Simulation summary

PET-OMat-S (machine-learned potential) predicts that CoNi3GeSi (space group P3m1) has a volume of 11.3 Å³/atom. LDA predicts that TaWMo2Se8 (space group Cm) has a volume of 19.9 Å³/atom. PBE+D3(BJ) gives rutile stannic oxide (+0.8% uniaxial strain along [001]) a volume of 12.4 Å³/atom. In the lab, unstrained SnO2 (P42/mnm) shows a volume of 11.97 Å³/atom (diffraction). PBE+U predicts that Cs3Cr2O2F7 (space group C2/c) has a volume of 19.5 Å³/atom. PBE gives Pb5GeSi2 (space group Cm) a volume of 34.6 Å³/atom. LDA gives body-centered cubic vanadium a volume of 12.7 Å³/atom. In experiments on it, the volume is 13.86 Å³/atom (diffraction). GFN1-xTB (tight binding) gives Cu2ClBr (space group P3m1) a volume of 22.6 Å³/atom. MACE-MPA-0 (machine-learned potential) gives BaCaSn2O6 (space group Pm) a volume of 14.2 Å³/atom. PET-OMAD-S (machine-learned potential) gives Cs6OCl4 (space group R-3c) (-1.6% uniaxial strain along [11-20]) a volume of 37.0 Å³/atom. When unstrained Cs6OCl4 (R-3c) is measured, the volume is 38.18 Å³/atom (diffraction). PBE predicts that ScInN2 (space group R-3m) has a volume of 12.4 Å³/atom. PBE predicts that CuAu-ordered InGaP2 (space group P-4m2) has a volume of 23.5 Å³/atom. revTPSS gives Al2PSb (space group R3m) a volume of 24.8 Å³/atom. PBE gives BaAl4 (space group I4/mmm) (-4.5% biaxial strain in the (100) plane) a volume of 22.4 Å³/atom. PBEsol gives TiMn2 Laves phase a volume of 12.2 Å³/atom. Experimentally, TiMn2 (P63/mmc) has a volume of 13.27 Å³/atom (diffraction). PET-OMAD-S (machine-learned potential) predicts that Sc4InN5 (space group R-3m) (+0.75% biaxial strain in the (0001) plane) has a volume of 11.6 Å³/atom. r2SCAN+rVV10 predicts that SnGeSSe (space group Pm) (-1.5% biaxial strain in the (001) plane) has a volume of 23.8 Å³/atom. revPBE predicts that NbW2 (space group P-3m1) has a volume of 17.5 Å³/atom. PBEsol predicts that Ta3FeS6 (space group P6_322) (-0.5% uniaxial strain along [0001]) has a volume of 15.8 Å³/atom. PET-OMat-S+D3(BJ) (machine-learned potential) gives spinel Lu2MnS4 (+1.5% uniaxial strain along [110]) a volume of 22.5 Å³/atom. In experiments on unstrained Lu2MnS4 (Fd-3m), the volume is 23.26 Å³/atom (diffraction). LDA predicts that Al2PAs (space group P-4m2) has a volume of 21.4 Å³/atom. PBE predicts that WAg (space group Pmma) has a volume of 16.7 Å³/atom. PET-OMat-S (machine-learned potential) gives Co3Cd4 (space group C2/m) a volume of 17.1 Å³/atom. MACE-MPA-0+D3(BJ) (machine-learned potential) predicts that GeSi5N8 (space group Pm) (-3.6% biaxial strain in the (001) plane) has a volume of 10.2 Å³/atom. SevenNet-l3i5 (machine-learned potential) gives Cd7S3Se2Te2 (space group Imm2) a volume of 29.8 Å³/atom.